compound, space group, functional, result, observed
LuI3 (lutetium iodide), R-3, HSE06+D3, calculated Eg^dir 4.03 eV; crystallographic density Dx 6.00 g/cm3; decomposition energy ΔEd (compound minus competing phases) -305 meV/atom, "band gap = 4.2 eV, density = 5.6 g/cm³ (BiI3 type, single crystal)"
CsAlGeSe4, I-4, HSE06 hybrid DFT, calculated Eg^dir 3.21 eV, -
Cs2PbI2Br2, I4/mmm, HSE06 hybrid DFT, calculated Eg^dir 2.66 eV; calculated band gap with SOC 1.79 eV, -
InAlSe3, R3m, r2SCAN meta-GGA, calculated Eg^dir 1.53 eV, -
K2LiVO4, C2/m, HSE06 hybrid DFT, calculated Eg^dir 5.70 eV, -
TlBiO2, P2/c, HSE06 hybrid DFT, calculated Eg^dir 2.61 eV; crystallographic density Dx 7.85 g/cm3, -
LiLaTi2O6, R3, HSE06 hybrid DFT, calculated Eg^dir 4.36 eV, -
CuAsTe2, Cm, HSE06 hybrid DFT, calculated Eg^dir 0.11 eV; crystallographic density Dx 5.97 g/cm3; decomposition energy ΔEd (compound minus competing phases) 86 meV/atom, -
CsGeClF2, P2_1/m, HSE06 hybrid DFT, calculated Eg^dir 4.48 eV, -
KBrCl4, I4/mcm, HSE06 hybrid DFT, calculated Eg^dir 3.23 eV, -
NaSrBrCl2, P6_3mc, r2SCAN meta-GGA, calculated Eg^dir 5.27 eV, -
Sn2SeBr2, R-3m, HSE06 hybrid DFT, calculated Eg^dir 1.21 eV, -
Na2W2O7 (sodium ditungstate), P-1, HSE06 hybrid DFT, calculated Eg^dir 5.24 eV, -
BiSBr (bismuth sulfobromide), C2/m, r²SCAN+rVV10, calculated Eg^dir 2.10 eV, "BiSBr (Pnma): smallest direct gap = 2.25 eV (nanostructure, optical absorption)"
LiZn2GaO4, I-42m, HSE06 hybrid DFT, calculated Eg^dir 3.58 eV; crystallographic density Dx 4.95 g/cm3; decomposition energy ΔEd (compound minus competing phases) 14 meV/atom, -
LiRaLaCl6, P3, HSE06 hybrid DFT, calculated Eg^dir 6.04 eV, -
tetragonal rubidium hexaiodotellurate, P4/mnc, HSE06 hybrid DFT, calculated Eg^dir 2.32 eV, -
SbBr3 (antimony tribromide), P6_3/mmc, HSE06+D3, calculated Eg^dir 3.29 eV; crystallographic density Dx 4.18 g/cm3; decomposition energy ΔEd (compound minus competing phases) 156 meV/atom, SbBr3 (phase not stated): density = 4.35 g/cm³ (298 K)
CaTiO3 (calcium titanate), R-3, DFT (PBEsol), calculated Eg^dir 3.73 eV, "CaTiO3 (orthorhombic perovskite, Pnma): smallest direct gap = 3.5 eV (Gamma-Gamma, approximate)"
CaAsN, Pnma, HSE06 hybrid DFT, calculated Eg^dir 1.01 eV, -
CdInGaSe4, I-4, r²SCAN+rVV10, calculated Eg^dir 1.32 eV, -
Ti2WS8, Pm, r²SCAN+rVV10, calculated Eg^dir 0.36 eV, -
Rb2Zr2O5, C2/m, HSE06 hybrid DFT, calculated Eg^dir 5.26 eV, -
RaHfS3, P6_3/mmc, HSE06 hybrid DFT, calculated Eg^dir 0.99 eV, -
Ag4TeSe3S4, P1, DFT (PBEsol), calculated Eg^dir 0.69 eV, -
NaZn3BO5, P1, HSE06 hybrid DFT, calculated Eg^dir 3.95 eV, -
BaZnO2 (barium zincate), P3_121, HSE06 hybrid DFT, calculated Eg^dir 3.99 eV; crystallographic density Dx 5.79 g/cm3; decomposition energy ΔEd (compound minus competing phases) -16 meV/atom, -
Zn3SCl4, I-4m2, HSE06 hybrid DFT, calculated Eg^dir 4.57 eV, -
Rb4AuCl3, P4/mmm, HSE06 hybrid DFT, calculated Eg^dir 2.92 eV, -
LiGeSbTe3, Cc, HSE06 hybrid DFT, calculated Eg^dir 0.74 eV, -
Na2CuP, Cmcm, HSE06 hybrid DFT, calculated Eg^dir 1.48 eV, -
RhPoBr, C2/m, HSE06 hybrid DFT, calculated Eg^dir 1.42 eV, -